Within DFT-PBEsol, TaIrO4 (space group #13) is found to have a calculated E_g of 0.42 eV.
Within DFT-HSE06, FeBaN3 (space group #26) is found to have a calculated E_g of 0.00 eV.
In7Ag2LaCa2 (space group #166) was studied in rVV10, where its calculated E_g equals 0.00 eV.
CrTi5N6 (space group #12) was studied in DFT-r2SCAN (remark: not the ground state; doubtful: it includes the strain energy of another functional's geometry), where its E_form equals -1.75 eV per atom.
Co5CuAl4 (space group P4/mmm) was studied in DFT-r2SCAN, where its average DOS within approximately ±0.2 eV of the Fermi level equals 0.589 states/eV per atom, its spin polarisation near the Fermi level equals -54.66 % and its maximum local spin moment equals 1.113 Bohr magnetons.
La3AuN3 (space group P4/mmm) was studied in DFT-HSE06, where its average DOS within approximately ±0.2 eV of the Fermi level equals 0.222 states/eV per atom, its Hill shear modulus equals 70.09 GPa, its polycrystalline Young's modulus (Hill) equals 177.8 GPa, its C11 equals 205.5 GPa, its C12 equals 83.67 GPa and its C13 equals 72.62 GPa.
GaAlHg2Ti2Hf2 (space group #25) was studied in SevenNet-0 (machine-learned potential) (remark: without LO-TO splitting), where its highest Γ-point phonon frequency equals 294 1/cm.
Within DFT-PBEsol, AlNiTlF6 (space group #149) is found to have a C44 of 13.28 GPa, a maximum local spin moment of 1.690 Bohr magnetons, a Poisson's ratio (Hill) of 0.334, a longitudinal wave velocity of the polycrystalline aggregate of 3.771 km s⁻¹, an aggregate shear-wave velocity V_S of 1.882 km s⁻¹ and a Θ_D (elastic) of 253.6 K.
AlPtCoTi (space group #216) was studied in WC, where its maximum local spin moment equals 1.127 Bohr magnetons, its MAE (positive for easy axis) equals 0.000 meV per atom, its uniaxial magnetocrystalline anisotropy constant K_u (positive for easy axis) equals 0.000 MJ/m³ and its atomic orbital magnetic moment (most magnetic element) equals 0.033 Bohr magnetons.
Within HSE06+D3(BJ), Bi2Y4Se9 (space group #2) (remark: doubtful: it includes the strain energy of another functional's geometry) is found to have an E_form of -1.56 eV per atom.
Within MACE-MPA-0 (machine-learned potential), Al5TaTi4 (space group #123) is found to have a Hill shear modulus of 70.25 GPa, a polycrystalline Young's modulus (Hill) of 179.8 GPa, a C11 of 251.8 GPa, a C12 of 56.37 GPa, a C13 of 106.2 GPa and a C33 of 184.8 GPa.
Within DFT-r2SCAN, Zn3Hg4STe6 (space group R3m) is found to have an E_form of -0.32 eV per atom.
Within DFT-PBEsol, ZnMn8 (space group #139) (remark: doubtful) is found to have a net spin moment of 0.51 μ_B/atom.
Cu7LaO12 (space group #204) was studied in AM05, where its average DOS within approximately ±0.4 eV of the Fermi level equals 0.512 states/eV per atom.
Within DFT-r2SCAN, Bi2In2Ca (space group #194) is found to have a lattice parameter a of 4.606 angstrom, a c-axis lattice parameter of 18.71 angstrom, a ρ_calc of 6.641 g/cm³ and a ⟨d_NN⟩ of 2.973 angstrom.
Within Stillinger-Weber (force field), ZnHgSSe (space group P3m1) (-3% biaxial strain in the (10-10) plane) is found to have a strain energy of 15.72 meV per atom and an average in-plane stress (σ_xx + σ_yy)/2 (tensile > 0) of -3.526 GPa.
C2F4 (tetrafluoroethylene) (space group #14) (at 2 GPa) was studied in G0W0+BSE, where its E_b (lowest direct exciton) equals 3.886 eV, its excitation energy of the lowest-lying bright excitonic state equals 6.832 eV and its 589 nm refractive index with excitonic contributions included equals 1.476.
Within LAK, NbTaTiN3 (space group #156) (at 9 GPa) is found to have a calculated E_g of 0.00 eV.
Within DFT-HSE06, RuCrP (space group #62) is found to have a threshold energy for strong absorption (10 per micrometer) of 1.197 eV, a power reflection coefficient at 589 nm of 53.95 %, a real refractive index (589 nm) of 4.912, an Im(ñ) at 589 nm of 2.777, a real refractive index (193 nm) of 1.966 and an Im(ñ) at 193 nm of 2.011.
ZnAuNi2 (space group #123) was studied in DFT-PBEsol (remark: without LO-TO splitting), where its highest Γ-point phonon frequency equals 246 1/cm.
When PdCo (alloy, Fm-3m) is measured, the saturation moment per atom is 1.165 μB (magnetic induction). PdCo (space group #129) was studied in DFT-PBEsol, where its net spin moment equals 1.03 μ_B/atom.
ordered HgS0.2Te0.8 (space group #44) was studied in Stillinger-Weber (force field), where its bulk modulus B equals 47 GPa.
Within DFT-HSE06, In2Ba3O6 (space group #139) (+0.75% uniaxial strain along [100]) is found to have a calculated lowest direct bandgap of 2.803 eV.
Within DFT-PBEsol, OsRb3S4 (space group #139) is found to have a net spin moment of 0.08 μ_B/atom.
Sr3C (space group #67) (at 0.5 GPa) was studied in N12, where its average DOS within approximately ±0.2 eV of the Fermi level equals 1.048 states/eV per atom.
Within GW (G0W0 from r2SCAN), TiZr2HfO8 (space group #21) (-1.5% biaxial strain in the (010) plane) is found to have a calculated E_g of 5.18 eV.
Within DFT-r2SCAN, In8IrLa2 (space group #123) (-1% uniaxial strain along [110]) is found to have an average DOS within approximately ±0.4 eV of the Fermi level of 0.377 states/eV per atom, a strain energy of 0.777 meV per atom and a uniaxial stress (tension positive) of -0.993 GPa.
Within PET-OMAD-S (machine-learned potential), WNb2Mo4 (space group R3m) is found to have a lowest q = 0 optical phonon frequency ν_opt (minus sign if imaginary) of 35.14 1/cm.
AlTlF6 (space group #148) was studied in SevenNet-0 (machine-learned potential), where its lowest q = 0 optical phonon frequency ν_opt (minus sign if imaginary) equals 116.3 1/cm.
Within PET-OMat-S (machine-learned potential), PbGeP2 (space group #122) is found to have a V/N of 24.8 Å³/atom.
ScY3O6 (space group #146) was studied in revM11, where its calculated lowest direct bandgap equals 11.63 eV.
Within DFT-HSE06, BiNaCs2 (space group #194) is found to have a C33 of 11.71 GPa, a C44 of 6.73 GPa, a Poisson's ratio (Hill) of 0.239, a longitudinal wave velocity of the polycrystalline aggregate of 2.060 km s⁻¹, an aggregate shear-wave velocity V_S of 1.206 km s⁻¹ and a Θ_D (elastic) of 109.1 K.